Computed values

## iron triantimonide skutterudite
optB86b-vdW results
total magnetic moment per atom: 0.25 Bohr magnetons per atom

## lithium nickel dioxide (LiNiO2) (space group P4/mmm, no. 123), cell parameters taken from LiTiO2
GGA-PBEsol results
remark: doubtful
total magnetic moment per atom: 0.11 Bohr magnetons per atom

## NaKNiF4 (space group I4mm), +2.4% biaxial strain in the (001) plane
LDA+U results
total magnetic moment per atom: 0.29 Bohr magnetons per atom

## Cr2Mn5SbO12 (space group C2/m, no. 12)
PBE+U results
total magnetic moment per atom: 1.30 Bohr magnetons per atom

## TlMnGe2O6 (space group C2/c, no. 15)
r²SCAN results
total magnetic moment per atom: 0.40 Bohr magnetons per atom

## V2SeO6 (space group P42/mnm, no. 136)
r²SCAN results
total magnetic moment per atom: 0.22 Bohr magnetons per atom

## TaMo2ReS8 (space group P3m1, no. 156)
GGA-PBE results
total magnetic moment per atom: 0.02 Bohr magnetons per atom

## 3R-silver nickel oxide (space group R-3m, no. 166)
WC results
total magnetic moment per atom: 0.21 Bohr magnetons per atom

## Ni2MnIn (space group Pm-3m, no. 221)
GGA-PBE results
total magnetic moment per atom: 1.03 Bohr magnetons per atom
expt.: Ni2MnIn (Fm-3m): saturation moment per atom 1.1 μB (powder, ground-state spontaneous magnetisation)

## VSnS4 (space group Cmmm, no. 65), at 2 GPa
LDA results
total magnetic moment per atom: 0.15 Bohr magnetons per atom

## Ni3CdGe4O8 (space group Pm, no. 6)
r²SCAN+rVV10 results
remark: not the ground state
total magnetic moment per atom: 0.38 Bohr magnetons per atom

## CoFe (space group R-3m, no. 166)
r²SCAN results
total magnetic moment per atom: 2.24 Bohr magnetons per atom
expt.: Fe0.5Co0.5 (Pm-3m): saturation moment per atom 2.42 μB (magnetization)

## ordered CoRuSi0.5Ge0.5 (space group P-6m2, no. 187), at 4 GPa
GGA-PBE results
remark: doubtful
total magnetic moment per atom: 0.06 Bohr magnetons per atom

## SbFeCTe (space group Pmn21), on the lattice of RuFeCTe
GGA-PBEsol results
total magnetic moment per atom: 0.00 Bohr magnetons per atom

## Na2MnNiO4 (space group I-4m2, no. 119), (100) biaxial strain, ε = -1.6%
GGA-PBE results
total magnetic moment per atom: 0.41 Bohr magnetons per atom

## CrAu4 (space group I4/m, no. 87), AFM stacking of FM (110) layers
GGA-PBEsol results
total magnetic moment per atom: 0.00 Bohr magnetons per atom